{"compound": "Al2CInNO", "space_group": "No. 166", "method": "DFT (PBEsol)", "volume [Å³/atom]": 12}
{"compound": "Ga3N6Sc2Y", "space_group": "No. 164", "method": "rVV10", "volume [Å³/atom]": 11}
{"compound": "BaAg4La", "space_group": "F-43m", "method": "PET-OMat-S (machine-learned potential)", "volume [Å³/atom]": 25}
{"compound": "OSc6", "space_group": "No. 162", "system": "-4.5% strain applied along the [0001] axis", "method": "AM05", "volume [Å³/atom]": 20}
{"compound": "CsRbPdH4", "space_group": "P-4n2", "method": "MACE-MPA-0 (machine-learned potential)", "volume [Å³/atom]": 23}
{"compound": "YCu5Te", "space_group": "P4/mmm", "method": "DFT (LDA)", "volume [Å³/atom]": 16}
{"compound": "B3Ca5FO9", "space_group": "No. 8", "system": "at 8 GPa", "method": "CHGNet 0.3.0 (machine-learned potential)", "volume [Å³/atom]": 12, "expt.": "B3Ca5FO9 (Cm) at ambient pressure: volume = 12.59 Å³/atom (diffraction)"}
{"compound": "PSbTi2", "space_group": "No. 194", "method": "DFT (PBEsol)", "volume [Å³/atom]": 17}